{"formula": "PbSi₄Ge₅", "sg": "Cm, #8", "case": "neutral Ge vacancy (site 4 of 5), 30-atom cell, from the pure elements", "xc": "PET-OMat-S (machine-learned potential)", "ΔEf [eV]": 2.60}
{"formula": "Ga6AlInP6As2", "sg": "P1", "xc": "revPBE", "remark": "doubtful: it includes the strain energy of another functional's geometry", "energy of mixing ΔE_mix (reference states: Ga₃AlP₃As and Ga₃InP₃As, both in space group Cm) [meV per atom]": 1.460}
{"formula": "PdAl₂", "sg": "Fm3̄m, #225", "case": "neutral Al vacancy, 48-atom cell", "xc": "r2SCAN", "average DOS within approximately ±0.4 eV of the Fermi level [states/eV per atom]": 0.348}
{"formula": "B2 cesium chloride", "case": "neutral Cl vacancy, 32-atom cell, Cl-rich", "xc": "PBE", "remark": "doubtful: it includes the strain energy of another functional's geometry", "ΔEf [eV]": 5.75}
{"formula": "SiGe3", "sg": "P-4m2", "xc": "LDA", "calculated E_gap [eV]": 0.39}
{"formula": "(110)-oriented NbW₂CrP₂ surface", "sg": "P4mm, #99", "case": "6.8 Å film", "xc": "r2SCAN", "remark": "doubtful", "average DOS within approximately ±0.2 eV of the Fermi level [states/eV per atom]": 0.534}
{"formula": "InGaN2", "sg": "I-42d", "case": "(110) surface, 6.8 Å film", "xc": "RPBE", "remark": "doubtful: it includes the strain energy of another functional's geometry", "surface energy per unit area [J m-2]": 1.33}
{"formula": "Bi2Te3-type In2Te3", "sg": "R-3m", "expt.": "In2Te3 (β, F-43m): formation enthalpy = -199 kJ/mol", "xc": "PBE+D4", "heat of formation [eV per atom]": -0.28}
{"formula": "(101̄0)-oriented delafossite silver chromite surface", "sg": "R3̄m, #166", "case": "4.4 Å film", "xc": "optB88-vdW", "remark": "not the ground state; doubtful: it includes the strain energy of another functional's geometry", "surface energy per unit area [J m-2]": 2.12}
{"formula": "Sn2S3Se", "case": "Sb substituting for Sn (next to 5 S and 1 Se) in a sheet, 1 in 12", "xc": "PBEsol", "length of lattice vector a [Å]": 3.697, "b-axis lattice constant [Å]": 12.75, "height difference Δz between the highest and lowest atoms [Å]": 3.307, "average bond length at the dopant site (6 nearest neighbors) [Å]": 2.639, "per-atom area change ΔA/A0 [%]": 0.231}
{"formula": "HfTiSi₂", "sg": "R3̄m, #166", "case": "Nb at the Ti position, 1 in 8", "xc": "PBE", "remark": "doubtful: it includes the strain energy of another functional's geometry", "energy of substitution [eV]": 0.34}
{"formula": "(112̄0)-oriented Ni₂Cu surface", "sg": "P3̄m1, #164", "case": "6.3 Å film", "xc": "PBE", "calculated E_gap [eV]": 0.00}
{"formula": "Cs₃KAg₂Bi₂", "sg": "Pm, #6", "xc": "PBEsol", "conduction-band effective mass [mₑ]": 0.18}
{"formula": "Si₂CO₂", "sg": "I4̄m2, #119", "case": "2D form, 3 layers", "xc": "PBE+D3(BJ)", "ionization potential (IP) [eV]": 7.12}
{"formula": "germanium diiodide (GeI₂)", "sg": "R3̄m, #166", "case": "2D form, 3 layers", "expt.": "bulk GeI2 (P-3m1): band gap = 2.59 eV (optical measurement)", "xc": "LDA (VWN)", "calculated min. direct gap [eV]": 2.005}
{"formula": "(112̄0)-oriented TaVC₂ surface", "sg": "R3̄m, #166", "case": "6.2 Å film", "xc": "BLYP", "E_vac − EF [eV]": 3.64}